DFT results

Crystal & Space group & Case & observed & Theory & Remark & Result \\
\hline
BaPbTiSnO6 & F-43m & - & - & GGA-PBE & - & atomic volume 13.5 Å3/atom \\
rock-salt ScAs & Fm$\bar{3}$m & - & volume 20.39 Å³/atom (diffraction) & r²SCAN & - & atomic volume 20.6 Å3/atom \\
CaAgAs & P-62m & -1.6% biaxial strain in the (0001) plane & unstrained CaAgAs (P-62m): volume 21.32 Å³/atom (diffraction) & GGA-PBE & - & atomic volume 21.4 Å3/atom \\
In$_{4}$Al$_{2}$P$_{3}$Sb$_{3}$ & P3m1 & - & - & r²SCAN & - & atomic volume 28.5 Å3/atom \\
Sr$_{2}$ZrRuO$_{6}$ & P4/mmm & - & - & GGA-PBEsol & not the ground state & magnetization M 0.07 Bohr magnetons per atom \\
SnTeO$_{4}$ & Pnma & - & - & MACE-MPA-0 (machine-learned potential) & without LO-TO splitting & highest-frequency Γ mode without LO–TO splitting 755 cm-1 \\
BaFe$_{2}$ZrO$_{6}$ & P4/mmm & - & - & rigid-ion Morse (force field) & - & single-crystal elastic constant C11 221.3 GPa; single-crystal elastic constant C12 191.4 GPa; single-crystal elastic constant C13 97.93 GPa; single-crystal elastic constant C33 312.0 GPa; single-crystal elastic constant C44 -161.5 GPa \\
epsilon-FeSi & P2$_{1}$3 & under biaxial strain of +1% in the (111) plane & - & CHGNet 0.3.0 (machine-learned potential) & - & ΔE vs. the undeformed cell 0.809 meV per atom; ⟨σ$_{∥}$⟩ (tension positive) 1.118 GPa \\
CoNi3Si8 & C2/m & +2% uniaxial strain along [010], other dimensions held & - & GGA-PBE & - & calculated band gap E$_{g}$ 0.00 eV \\
WMoS4 & - & sheet, -2% biaxial strain in its plane & - & GGA-PBE & - & lowest zone-centre optic mode frequency (negative when imaginary) 148.8 cm-1 \\
Co2PtNi & Pmmm & - & - & r²SCAN & - & density of states N(E) averaged over approximately E$_{F}$ ± 0.2 eV 0.787 states/eV per atom; avg. Fermi velocity v$_{F}$ 3.554 10⁵ m/s; spin polarization P close to the Fermi level -63.92 %; largest on-site spin moment 2.026 μ_B \\
BP & P$\bar{6}$m2 & under biaxial strain of -2% in the (0001) plane & unstrained BP (F-43m): band gap 2.0 eV (300 K) & LDA & doubtful: the k-points may have missed a band edge, or a crossing of bands & calculated band gap E$_{g}$ 0.46 eV \\